First-principles data

Compound & Symmetry & System & Functional & Remark & Heat of formation [eV per atom] & experiment \\
\hline
ScGe$_{2}$SbSe$_{5}$ & P3m1 & - & DFT-r2SCAN & doubtful: it includes the strain energy of another functional's geometry & -0.65 & - \\
AuHgSn8 & C222 & - & DFT (LDA) & doubtful: it includes the strain energy of another functional's geometry & -0.01 & - \\
C15 ZrFe2 & Fd-3m & - & DFT-PBE & - & -0.29 & formation enthalpy -75 kJ/mol \\
RuZrSr$_{2}$O$_{6}$ & I4/m & - & SevenNet-0 (machine-learned potential) & - & -2.53 & - \\
AlC & P6$_{3}$/mmc & - & DFT-r2SCAN & - & 0.33 & - \\
manganese silicon nitride & Pna2$_{1}$ & FM spin arrangement & DFT-r2SCAN & - & -0.99 & - \\
Ag$_{2}$As$_{2}$S$_{3}$TeSe$_{2}$ & Cm & - & PET-OMAD-S (machine-learned potential) & - & 0.04 & - \\
NbTaS$_{5}$ & I4mm & - & DFT (LDA) & - & -0.62 & - \\
Hf3TiO8 & Cmmm & - & DFT-PBEsol & - & -3.42 & - \\
ordered GaSe$_{0.75}$S$_{0.25}$ & Pm & - & PBE+D3(BJ) & - & -0.60 & - \\
trigonal niobium zirconium tantalum sulfide NbZrTaS6 & P3m1 & - & DFT-PBE & - & -0.84 & - \\
CrMo$_{5}$Ti$_{2}$N$_{8}$ & P3m1 & - & PET-OMat-S (machine-learned potential) & - & -0.74 & - \\
ordered HgS$_{0.8}$Se$_{0.2}$ & I$\bar{4}$m2 & - & SCAN & doubtful: it includes the strain energy of another functional's geometry & -0.17 & - \\
ZrPdTe4 & P2/m & - & WC & doubtful: it includes the strain energy of another functional's geometry & -0.50 & - \\
lithium bismuthate & R$\bar{3}$c & - & revTPSS & - & -1.20 & - \\
monoclinic indium gallium aluminum phosphide In4GaAlP6 & Cm & - & DFT-PBEsol & - & -0.29 & - \\
ordered Cd$_{0.5}$Zn$_{0.5}$O & Cmmm & - & DFT-PBE & - & -1.19 & - \\
211 MAX phase vanadium aluminum carbide & - & - & DFT-PBEsol & doubtful: it includes the strain energy of another functional's geometry & -0.55 & formation enthalpy -188 kJ/mol (give or take 0.037, at 298 K, from a reaction's equilibrium temperature) \\
HfGeSi$_{2}$O$_{8}$ & I$\bar{4}$m2 & - & DFT-r2SCAN & doubtful: it includes the strain energy of another functional's geometry & -2.74 & - \\
copper antimony disulfide & C2/c & - & PET-OMAD-S (machine-learned potential) & - & -0.25 & CuSbS2 (Pnma): formation enthalpy -127 kJ/mol (at 298 K, by electromotive force measurements) \\
Ni$_{2}$Pt$_{3}$Mn$_{3}$ & P4mm & - & DFT-PBEsol & not the ground state & -0.03 & - \\
VTi$_{2}$C$_{2}$N & I4mm & - & DFT-PBEsol & - & -1.13 & - \\
Ga$_{2}$InScO$_{6}$ & Cm & - & DFT-PBEsol & - & -2.21 & - \\
lithium tellurate & Cmcm & - & DFT-PBE & doubtful: it includes the strain energy of another functional's geometry & -1.26 & - \\
2H-tin disulfide & P$\bar{3}$m1 & - & r²SCAN+D3(BJ) & - & -0.61 & formation enthalpy -40 kcal/mol (298 K) \\
ordered In$_{0.75}$Ga$_{0.25}$ & Cmmm & - & SCAN & doubtful: it includes the strain energy of another functional's geometry & 0.07 & - \\
Sb$_{2}$IrCoO$_{6}$ & P4mm & - & r²SCAN+rVV10 & doubtful: it includes the strain energy of another functional's geometry & -0.92 & - \\
vanadium pentasulfide & I4/mmm & - & DFT-PBE & - & -0.35 & - \\
PtTiSi & Pnma & - & DFT-r2SCAN & - & -1.07 & - \\
TiSSe & P3m1 & - & optB88-vdW & - & -1.35 & - \\
AuZnGa & F-43m & - & DFT-r2SCAN & - & -0.21 & - \\
V$_{2}$ErRb$_{3}$O$_{8}$ & P$\bar{3}$m1 & - & PBE+U & - & -2.73 & - \\